{"formula": "trigonal Ge3Si3N8", "sg": "P31c, #159", "xc": "PBEsol", "effective mass of electrons [m₀]": 0.37}
{"formula": "monoclinic ZrGe3Si2N8", "sg": "Pm, #6", "xc": "LDA", "effective mass of electrons [m₀]": 0.39}
{"formula": "rhombohedral SrAl2ZrO6", "sg": "R32, #155", "xc": "r2SCAN", "effective mass of electrons [m₀]": 2.42}
{"formula": "orthorhombic hafnium germanate (HfGeO4)", "sg": "Cmmm, #65", "xc": "PBE", "effective mass of electrons [m₀]": 0.32}
{"formula": "orthorhombic lanthanum gallium oxide (LaGaO3)", "sg": "Imma, #74", "case": "+0.75% uniaxial strain parallel to [001]", "xc": "PBE+D3", "effective mass of electrons [m₀]": 0.39}
{"formula": "rhombohedral Li8GeO6", "sg": "R-3, #148", "case": "+1.6% biaxial strain parallel to (0001)", "xc": "PBEsol", "effective mass of electrons [m₀]": 0.64}
{"formula": "spinel CdCr2Se4", "sg": "Fd-3m", "xc": "LDA", "remark": "doubtful: the gap is so narrow that the bands may be inverted", "effective mass of electrons [m₀]": 0.12}
{"formula": "hexagonal In2SeS", "sg": "P-6m2, #187", "xc": "r2SCAN+rVV10", "effective mass of electrons [m₀]": 0.15}
{"formula": "Ga4NP3", "sg": "P-4m2", "xc": "revPBE+D3(BJ)", "effective mass of electrons [m₀]": 0.10}
{"formula": "trigonal TiSnS4", "sg": "P3m1, #156", "xc": "PBE+D3(BJ)", "effective mass of electrons [m₀]": 0.77}
{"formula": "tetragonal hafnium titanate (HfTiO4)", "sg": "P-4m2, #115", "case": "at 12 GPa", "xc": "PBE", "remark": "doubtful", "effective mass of electrons [m₀]": 1.04}
{"formula": "tetragonal MgSn5O6", "sg": "P4mm, #99", "xc": "rSCAN", "effective mass of electrons [m₀]": 0.39}
{"formula": "orthorhombic HfZr3O8", "sg": "Amm2, #38", "case": "-2% biaxial strain parallel to (001)", "xc": "r2SCAN", "effective mass of electrons [m₀]": 0.93}
{"formula": "SrZrO2Br2", "sg": "P4mm", "xc": "GLLB-SC", "effective mass of electrons [m₀]": 1.11}
{"formula": "monoclinic Ge3SiO8", "sg": "P2/m, #10", "case": "(100)-plane biaxial strain: +2%, cell clamped out of plane", "xc": "PW91", "effective mass of electrons [m₀]": 0.22}
{"formula": "tetragonal ScYAl2O6", "sg": "P4/mmm, #123", "xc": "PBEsol", "effective mass of electrons [m₀]": 0.66}
{"formula": "monoclinic Sn3GeSi2N8", "sg": "Pm, #6", "xc": "PBE", "effective mass of electrons [m₀]": 0.23}
{"formula": "In3Ga2AlN6", "sg": "Cm", "xc": "LDA", "effective mass of electrons [m₀]": 0.08}
{"formula": "defect chalcopyrite cadmium selenogallate", "sg": "I-4, #82", "case": "(110)-plane biaxial strain: +1.5%, cell clamped out of plane", "xc": "PBE", "effective mass of electrons [m₀]": 0.14, "experiment": "unstrained CdGa2Se4 (I-4): electron mass = 0.14 m_e (single crystal, 13 K, analysis of measured exciton spectra)"}
{"formula": "Li2BiNbO6", "sg": "R3", "xc": "PBE+U", "effective mass of electrons [m₀]": 0.76}
{"formula": "monoclinic SnSiO4", "sg": "Pc, #7", "xc": "TPSS", "effective mass of electrons [m₀]": 0.64}
{"formula": "rhombohedral Al4P3Sb", "sg": "R3m, #160", "case": "-2% uniaxial strain parallel to [0001]", "xc": "PBE", "remark": "doubtful: the gap is so narrow that the bands may be inverted", "effective mass of electrons [m₀]": 0.35}
{"formula": "tetragonal ScInN2", "sg": "I4_1/amd, #141", "xc": "LDA (VWN)", "effective mass of electrons [m₀]": 0.21}
{"formula": "tetragonal Pb2HfZrO6", "sg": "P4/mmm, #123", "case": "at 6 GPa", "xc": "PBEsol", "remark": "doubtful", "effective mass of electrons [m₀]": 0.26}
{"formula": "Li2GeTeO6", "sg": "R3", "xc": "PBE", "effective mass of electrons [m₀]": 0.55}
{"formula": "monoclinic InGa2AlAs4", "sg": "Cm, #8", "xc": "LDA", "effective mass of electrons [m₀]": 0.04}
{"formula": "orthorhombic Ga3PAsSb", "sg": "Imm2, #44", "xc": "PBEsol", "remark": "doubtful: the gap is so narrow that the bands may be inverted", "effective mass of electrons [m₀]": 0.03}
{"formula": "TaNbO5", "sg": "Pm", "case": "-1.2% biaxial strain in the (010) plane", "xc": "PBE", "remark": "doubtful", "effective mass of electrons [m₀]": 0.47}
{"formula": "Ca5ZnO6", "sg": "P-3m1", "xc": "r2SCAN", "effective mass of electrons [m₀]": 0.67}
{"formula": "trigonal MgIn2HfO6", "sg": "P-3m1, #164", "xc": "optB88-vdW", "effective mass of electrons [m₀]": 0.31}
{"formula": "tetragonal Al2AsSb", "sg": "P-4m2, #115", "xc": "TPSS", "effective mass of electrons [m₀]": 0.15}
{"formula": "In2Al3As5", "sg": "R3m", "case": "+2% biaxial strain in the (0001) plane", "xc": "PBE", "effective mass of electrons [m₀]": 0.06}